DFT results

defect chalcopyrite ZnGa2S4 (I-4) by r2SCAN → average volume per atom 20.9 Å³/atom
Ag2MgSSe3Si (Cm, monoclinic) by the RPA on formation and cohesion (on r2SCAN's orbitals) → atomisation energy per atom within the random phase approximation (RPA) 3.29 eV/atom, ACFDT-RPA formation energy -0.65 eV/atom
Hf4CN3 (R-3m) by PBEsol → E_form -1.69 eV/atom
Ge2V3O8 (Cmce) by HSE06 → maximum local magnetic moment 2.07 μB, magnetization 0.00 T, lowest energy among non-FM spin configurations, referenced to FM -84 meV per magnetic atom
InScTe2 (R-3m, rhombohedral) by r2SCAN+rVV10 → average volume per atom 30.1 Å³/atom
HKO8P2Zn2 (P-1, triclinic) by r2SCAN → magnetic moment per atom 0.00 μB per atom
Ca2As (I4/mmm), compare: mixture by BEEF-vdW against the same mixture relaxed again → reaction energy for formation from competing phases with the BEEF-vdW functional 37 meV/atom
MoNiSi (210) (Pnma, orthorhombic), treated as non-magnetic by r2SCAN → E_vac − E_F 4.87 eV
Cu11V6O26 (P-1) by r2SCAN+U → compression modulus 82 GPa
ScAu2Al (Fm-3m), (110) surface by r2SCAN → E_vac − E_F 3.99 eV
Mn2NZn (010) (Cmcm, orthorhombic) by r2SCAN → E_vac − E_F 3.92 eV
FeNi8 (I4/mmm, tetragonal) by r2SCAN → average volume per atom 10.6 Å³/atom
NiRh6Ga5 (Immm) by PBEsol+DMFT at 600 K with a fixed double counting → minimum of the magnetic-ion character at the VBM and at the CBM (DMFT, 0 if gapless or if the gap is set by a wide band) 0.00 %
GeInTe3 (R-3, rhombohedral) by r2SCAN+rVV10 → compression modulus 27 GPa
yttrium nitrate (P21/c, monoclinic) by diffusion Monte Carlo on cohesion (with LDA's fixed nodes) → atomisation energy per atom calculated with diffusion QMC 4.14 eV/atom
LiAgF3 (Cmmm) by r2SCAN → mass density 4.68 g cm⁻³, formation energy with respect to competing phases 54 meV/atom, cohesive energy (E_coh) 3.41 eV/atom
GeNiO2 (P21/c, monoclinic) by r2SCAN+U → magnetic moment per atom 0.00 μB per atom
Mn2P2PdV (Pmc21, orthorhombic) by PBEsol+DMFT at 600 K with a fixed double counting, paramagnetic → DMFT gap in the paramagnetic phase 0.0 eV, maximum DMFT instantaneous local moment √⟨m_z²⟩ 3.52 μB, long-lived local magnetic moment (DMFT) 3.32 μB
FeGa2Mn (P4/mmm, tetragonal) by PBEsol+DMFT at 600 K with a fixed double counting, paramagnetic → DMFT gap in the paramagnetic phase 0.0 eV, maximum DMFT instantaneous local moment √⟨m_z²⟩ 3.17 μB, long-lived local magnetic moment (DMFT) 2.84 μB
Sc5Te2 (Cmcm, orthorhombic) by r2SCAN → G-modulus 33 GPa, modulus of elasticity 85 GPa
infinite-layer FeO2Sr (P4/mmm, tetragonal) by r2SCAN → maximum local magnetic moment 3.30 μB, magnetization 0.00 T, lowest energy among non-FM spin configurations, referenced to FM -143 meV per magnetic atom; vs expt.: ordered moment 3.6 μB (for Fe, 10 K, neutron powder diffraction)
As4CdMgSn2 (I-4, tetragonal) by r2SCAN+rVV10 → compression modulus 56 GPa
ZrSeS (P21/m) by HSE06 → theoretical bandgap 1.29 eV; vs expt.: ZrSeS (P-3m1): band gap 1.46 eV (single crystal, n-type, approximate)
Mg2Sn6Zn3 (111) (Cmcm, orthorhombic) by r2SCAN (remark: perhaps lowered by a distortion) → γ_surf 0.36 J/m²